Computed values

Task: estimate the r2SCAN meta-GGA result for the cesium cadmium bromide(10-10) surface [P6₃/mmc] (slab thickness = 6.6 Å).
Answer: VBM depth below vacuum 6.05 eV

Task: estimate the DFT-LDA result for a neutral v_N center in HfZrCN [P3m1] (36-atom supercell).
Answer: mean radial shift ⟨Δr⟩ of the defect's first neighbours (negative if inward) 0.063 Å and maximum host-atom displacement Δr_max 0.129 Å

Q: What does HSE06@PBE give for WMoO6 [Amm2]?
A: The calculated Eg (direct) is 2.514 eV.

Task: estimate the GGA-PBE result for Pt12Pd2Au [C2/m].
Answer: mean separation ⟨d⟩ between palladium and its 12 closest neighbors 2.813 Å and mean separation ⟨d⟩ between gold and its 12 closest neighbors 2.817 Å

Q: What does DFT-LDA give for Hf2N2O [C2/c] (remark: doubtful: it includes the strain energy of another functional's geometry)?
A: The enthalpy of formation is -2.56 eV per atom.

Task: estimate the GGA-PBEsol result for V3MoO6 [R3].
Answer: magnetic moment 0.31 μB per atom

Q: What does PBEsol+D3 give for N substituting for O (site 4 of 5) in LaP3O9 [C2221] (1 in 18)?
A: The total magnetization of the cell is 1 μB.

Task: estimate the LAK result for Al3InGa2As6 [P1] (remark: doubtful: it includes the strain energy of another functional's geometry).
Answer: energy relative to the composition-weighted average of In₂GaAs₃ and Al₂GaAs₃ in their Cc forms 7.185 meV/atom

Q: What does PBE+D3(BJ) give for a sheet of ZrSSe [P3m1] (1 layer)?
A: The energy of cleavage is 0.43 J/m2.

Q: What does r2SCAN meta-GGA give for a neutral Hᵢ center in HfZr₄C₂N₃ [Cm] (30 atoms per supercell, pure elements as reference) (remark: doubtful: it includes the strain energy of another functional's geometry)?
A: The defect formation enthalpy ΔHf is 1.37 eV.

Task: estimate the rSCAN result for a P_N center (site 2 of 4) in HfZrN₂ [P-6m2] (doped with 12.5% phosphorus).
Answer: DOS near EF (about ±0.4 eV) 0.250 states/eV per atom

Task: estimate the r2SCAN meta-GGA result for the TiNiGe₂(010) surface [Pmn2₁] (slab thickness = 11.5 Å).
Answer: DOS near EF (about ±0.2 eV) 0.516 states/eV per atom

Q: What does PET-OMAD-S (machine-learned potential) give for a neutral v_Ti center (site 4 of 4) in Ti₂SiGe [P2₁/m] (32 atoms per supercell, pure elements as reference)?
A: The defect formation enthalpy ΔHf is 2.64 eV.

Q: What does PBE0@PBE give for the Cs₃BrI₂(100) surface [Cmmm] (slab thickness = 9.4 Å)?
A: The conduction band minimum below the vacuum level is 0.89 eV.

Q: What does HSE06@PBE give for the (11-20) surface of alpha-LiAlO2 [R-3m] (4.2 Å film)?
A: The conduction band minimum below the vacuum level is 2.44 eV.

Q: What does GGA-PBE give for a Sb_Te center (site 2 of 3) in Cd₅HgS₃Te₃ [P3m1] (substituted fraction x = 1/9) (remark: doubtful: the moment doesn't fit the electron count, so bands are partly filled on this k-mesh)?
A: The total magnetization of the cell is 0.571 μB and the largest on-site spin moment is 0.202 μB.

Q: What does DFT-LDA give for TiSiC₂ [P-4m2] (remark: doubtful: it includes the strain energy of another functional's geometry)?
A: The energy relative to the composition-weighted average of SiC and TiC in their F-43m forms is 179.7 meV/atom.

Q: What does BLYP give for BiSbAsPO₁₀ [P1]?
A: The electron band mass is 0.85 mₑ.

Q: What does r2SCAN+rVV10 give for the (001) surface of MoPt2 [Immm] (4.1 Å film)?
A: The DOS near EF (about ±0.2 eV) is 1.841 states/eV per atom.

Task: estimate the PBE+D3(BJ) result for a (110) surface slab of gallium phosphide (thickness ≈ 10 Å, N substituted for the outermost P).
Answer: VBM depth below vacuum 4.88 eV

Task: estimate the vdW-DF-cx result for the Ni₃Al₄(001) surface [C2/m] (slab thickness = 13.6 Å).
Answer: DOS near EF (about ±0.2 eV) 0.499 states/eV per atom

Q: What does GFN1-xTB (tight binding) give for α-germanium?
A: The DOS near EF (about ±0.4 eV) is 0.062 states/eV per atom, the VRH shear modulus G is 32.85 GPa, the aggregate Young's modulus Y (VRH) is 85.13 GPa, the single-crystal elastic constant C11 is 104.0 GPa, the single-crystal elastic constant C12 is 52.20 GPa and the single-crystal elastic constant C44 is 38.52 GPa.
Experiment gives Ge (Fd-3m) a shear modulus of 56.46 GPa, a Young's modulus of 133 GPa (polycrystal, 298 K), a C11 of 128.9 GPa (single crystal, 300 K), a C12 of 48 GPa (cubic, single crystal, 298 K) and a C44 of 66.8 GPa (single crystal, 298 K).

Task: estimate the GGA-PBEsol result for a neutral v_Ga center in Th₂Ga [I4/mcm] (24-atom supercell).
Answer: DOS near EF (about ±0.4 eV) 1.089 states/eV per atom

Task: estimate the LAK result for a Bi_Sn center in Sn₂CSi [P-4m2] (substituted fraction x = 1/16) (remark: doubtful: it includes the strain energy of another functional's geometry).
Answer: ΔE_sub 1.26 eV